Q: What does LDA give for CeAu2Sn2 in I4/mmm (remark: doubtful)?
A: The magnetization M is 0.19 μ_B/atom.

Q: What does PBEsol+SOC give for VSb₃S₈ in R-3m?
A: The magnetization M is 0.11 μ_B/atom.

Q: What does r²SCAN give for Ti₅Pb₃ in P6₃/mcm?
A: The near-Fermi-level density of states (DOS, window half-width ≈ 0.4 eV) is 0.949 states/eV per atom.

Task: estimate the rev-vdW-DF2 result for Al₂Se₅ in C2/m.
Answer: CBM effective mass 0.25 m_0

Task: estimate the TASK result for BaVCl₆ in R-3 (↑↑↓ spin order).
Answer: largest local spin magnetic moment μ_spin 1.162 Bohr magnetons

Task: estimate the LDA result for Sr₂Fe₂OSe₂F₂ in I4/mmm (magnetic moments reversed on every other (101) plane).
Answer: magnetization M 0.00 μ_B/atom

Task: estimate the PET-OMat-S (machine-learned potential) result for Ti₄CoCu₈Al₃ in P4/mmm.
Answer: bulk elastic modulus 127 GPa

Task: estimate the BEEF-vdW result for RuIn3 in P42/mnm.
Answer: stiffness matrix element C33 98.59 GPa, stiffness matrix element C44 56.64 GPa, Poisson's ratio from the Hill-averaged bulk and shear moduli 0.251, speed of sound (longitudinal, polycrystalline) 4.170 km/s, S-wave velocity of the polycrystalline material 2.404 km/s and ΘD (elastic) 277.1 K
As measured, it has a Debye temperature of 258 K (single crystal, calorimetric, specific heat).

Q: What does r²SCAN+rVV10 give for tin(II) sulfide (SnS) in Pmn2₁?
A: The formation energy is -0.47 eV atom⁻¹.
Measurements on SnS (Pnma) find a formation enthalpy of -100 kJ/mol, or -0.52 eV per atom.

Q: What does GGA-PBEsol give for Bi₂SO₅ in Cm (pressurized to 5 GPa) (remark: doubtful: it relaxed to a cell whose proportions differ from the given one's by over 8%)?
A: The computed Eg^dir is 2.736 eV.

Task: estimate the r²SCAN result for MgCo2 in Fd-3m.
Answer: magnetization M 1.06 μ_B/atom

Q: What does optB88-vdW give for UAuAs₂ in P4/nmm?
A: The magnetization M is 0.52 μ_B/atom.

Task: estimate the PBEsol+DMFT result for Ta₂AgCo₃Ni₂ in Cmmm.
Answer: maximum long-time d-shell magnetic moment in the paramagnetic phase 0.063 Bohr magnetons, maximum equal-time d-shell moment 1.426 Bohr magnetons and mass enhancement m*/m 1.148

Q: What does LDA give for CHN₅O₃ in Cc (under uniaxial strain of -2.4% in the [001] direction, other dimensions fixed)?
A: The computed Eg^dir is 3.140 eV.

Q: What does HSE06 give for NbMnAs in P-62m (remark: not the ground state)?
A: The computed VBM–CBM gap is 0.00 eV.

Q: What does r²SCAN give for Mg₂CuAlS₄ in I-42m?
A: The V/N is 20.4 Å3/atom.

Q: What does r²SCANh give for Al8PAs5Sb2 in R3m?
A: The computed VBM–CBM gap is 1.24 eV.

Q: What does r²SCAN give for La₂InO₂ in I4/mmm?
A: The V/N is 24.5 Å3/atom.

Task: estimate the PBEsol+DMFT result for CoNiW2P4 in P-3m1 (at 1.5 GPa).
Answer: maximum long-time d-shell magnetic moment in the paramagnetic phase 0.083 Bohr magnetons, maximum equal-time d-shell moment 1.306 Bohr magnetons and mass enhancement m*/m 1.115

Task: estimate the SOGGA result for TiNbSe in P4/nmm.
Answer: near-Fermi-level density of states (DOS, window half-width ≈ 0.2 eV) 0.623 states/eV per atom

Q: What does r²SCAN give for BaZrN₂ in R-3m?
A: The V/N is 15.9 Å3/atom.

Task: estimate the GGA-PBEsol result for HMgOF in Pmn2₁.
Answer: computed Eg^dir 4.886 eV

Task: estimate the HSE06 result for Zn₅HgSe₃Te₃ in P3m1 ([11-20]–[1-100] shear strain: +2.25%).
Answer: nearest-neighbor distance averaged over all atoms 2.541 Å, shortest Se–neighbor distance in the first coordination shell 2.467 Å and largest Se–ligand distance in the first coordination shell 2.655 Å

Task: estimate the GGA-PBEsol result for MgHf₂Pt₄Zn in R-3m (-1.2% axial strain in the [0001] direction).
Answer: near-Fermi-level density of states (DOS, window half-width ≈ 0.2 eV) 0.480 states/eV per atom, E_strain 1.400 meV atom⁻¹ and stress along the uniaxial loading direction (positive for tension) -2.396 GPa

Q: What does r²SCAN+rVV10 give for HfVSeTe3 in Pm?
A: The bulk elastic modulus is 32 GPa.

Task: estimate the GGA-PBEsol result for In₃AsS₃ in Cm.
Answer: median photon energy of the optical transitions 4.192 eV

Task: estimate the r²SCAN result for CaMn7O12 in Im-3 (remark: not the ground state).
Answer: computed VBM–CBM gap 0.00 eV

Q: What does vdW-DF-cx give for Fe3Zn in Fm-3m?
A: The magnetization M is 1.72 μ_B/atom.

Q: What does GGA-PBEsol give for PdNi5 in P-62m?
A: The lowest optical phonon frequency at Γ (imaginary shown as negative) is 131.3 1/cm.

Q: What does TASK give for Lu₂CCl₂ in R-3m?
A: The CBM effective mass is 0.52 m_0.

Task: estimate the HSE06 result for LaAuO₂ in Pnnm ((010) plane strained biaxially by +1.5%, remaining dimensions unchanged).
Answer: nearest-neighbor distance averaged over all atoms 2.119 Å, shortest Au–neighbor distance in the first coordination shell 2.002 Å and largest Au–ligand distance in the first coordination shell 2.002 Å

Task: estimate the rVV10 result for C₆H₆IN in P2₁/m.
Answer: V/N 11.6 Å3/atom